- 2H delafossite copper aluminum oxide: DFT-PBEsol lowest optical phonon at the zone centre (negative if imaginary) 72.39 cm⁻¹, mean electronic relative permittivity 5.652, long-wavelength refractive index (mean over directions) 2.377, birefringence (extraordinary less ordinary index) -0.348; vs expt.: CuAlO2 (R-3m): electronic permittivity = 5.1 (single crystal, in the basal plane, fit to refractive-index dispersion from interference fringes)
- 2H-tantalum disulfide: DFT (LDA) volume 18.1 Å³ per atom; vs expt.: volume = 19.18 Å³/atom (diffraction)
- CaMnCO4 [Ccc2, orthorhombic]: PBE+U formation energy -2.37 eV per atom
- In2GeSiO7 [Cm, monoclinic], -1.5% uniaxial strain along [100]: SevenNet-l3i5+D3(BJ) (machine-learned potential) volume 12.6 Å³ per atom
- TlInZr2O6 [Amm2, orthorhombic]: MACE-MPA-0 (machine-learned potential) volume 21.1 Å³ per atom
- AuCuSn2 [C2/m]: PET-OMAD-S (machine-learned potential) volume 20.4 Å³ per atom
- NaBaTiBiO6 [F-43m, cubic], +2% uniaxial strain along [001]: DFT-PBEsol volume 13.5 Å³ per atom
- Pt4GeSi3 [Pm, monoclinic]: DFT-PBEsol lattice constant a 5.630 Å, lattice constant b 3.629 Å, lattice constant c 5.958 Å, density 12.78 g/cm³, mean distance to the nearest neighbour 2.430 Å, β of the conventional cell 90.19 °
- SnSi7 [R3], at 1.5 GPa: DFT-PBEsol volume 18.8 Å³ per atom
- NaBiCl4 (sodium tetrachlorobismuthate), nanosheet: DFT-HSE06 theoretical band gap 3.80 eV
- scheelite-type yttrium orthovanadate: rSCAN theoretical smallest direct gap 3.054 eV; vs expt.: YVO4 (I41/amd): band gap = 3.8 eV
- NdLiOS [P4/nmm]: MACE-MPA-0 (machine-learned potential) formation energy -2.47 eV per atom
- Zn4SSeTe2 [P3m1, trigonal]: DFT-r2SCAN hole mass (harmonic mean over directions) 0.332 m_e
- LuGaO3 [P3m1, trigonal], -3.6% biaxial strain in the (0001) plane, other dimensions held: DFT-PBEsol (remark: doubtful) mean distance to the nearest neighbour 1.941 Å
- SeI2 (selenium diiodide) [P42/mnm, tetragonal]: rev-vdW-DF2 volume 40.7 Å³ per atom
- In2GaSe2S [Cm, monoclinic]: PET-OMat-S+D3(BJ) (machine-learned potential) volume 26.8 Å³ per atom